DFT results

When Ga2S2Te (I41md, #109) (-3.6% biaxial strain in the (001) plane) is calculated with GGA-PBEsol, the mean atomic volume is 24.1 Å3/atom.
We ran PBE+D3(BJ) on ordered Hf0.6Zr0.4Se2 (P-3m1, #164) (+0.5% biaxial strain in the (0001) plane) and found that its mean atomic volume is 24.5 Å3/atom.
We ran PW91 on Nb2InC MAX phase (P63/mmc, #194) and found that its mean atomic volume is 16.0 Å3/atom.
We ran rSCAN on LiLaAg2 (P4/mmm) (+1.6% uniaxial strain along [110]) and found that its mean atomic volume is 23.4 Å3/atom.
We ran SevenNet-0 (machine-learned potential) on alpha-PbO2-type GeO2 (Pbcn) and found that its mean atomic volume is 9.5 Å3/atom. In the lab, GeO2 (P42/mnm) shows a volume of 9.20 Å³/atom (diffraction).
We ran GGA-PBE on ordered Ge2.5Si0.5N4 (R-3m, #166) (+1.5% biaxial strain in the (11-20) plane) and found that its mean atomic volume is 10.2 Å3/atom.
When Cu is calculated with GFN1-xTB (tight binding), the mean atomic volume is 14.0 Å3/atom. Experiment gives it a volume of 11.81 Å³/atom (diffraction).
We ran PBEsol+D3 on ordered Ga0.5Al0.5As (Pmn21, #31) and found that its mean atomic volume is 22.6 Å3/atom.
We ran GGA-PBE on Ba2ZrTiO6 (P4/mmm, #123) and found that its mean atomic volume is 14.1 Å3/atom.
When Cd3Mg4S4Se3 (R3m) (+2.4% biaxial strain in the (11-20) plane) is calculated with PET-OMat-S (machine-learned potential), the mean atomic volume is 26.7 Å3/atom.
We ran SevenNet-0+D3(BJ) (machine-learned potential) on Ga4TeSeS2 (P3m1, #156) and found that its mean atomic volume is 24.2 Å3/atom.
When γ′-Fe3NiN (at 4.5 GPa) is calculated with GGA-PBEsol, the mean atomic volume is 9.9 Å3/atom.
We ran PET-OMAD-S (machine-learned potential) on SnGeSiN4 (Pm) (+1% biaxial strain in the (001) plane) and found that its mean atomic volume is 13.2 Å3/atom.
We ran PBE+D3 on Al3PAsSb (P3m1, #156) and found that its mean atomic volume is 24.4 Å3/atom.
We ran PET-OMat-S (machine-learned potential) on Fe7Ni (C2/m, #12) (-2% biaxial strain in the (001) plane) and found that its mean atomic volume is 11.2 Å3/atom.
When YScAlN3 (P3m1) is calculated with MACE-MPA-0 (machine-learned potential), the mean atomic volume is 11.5 Å3/atom.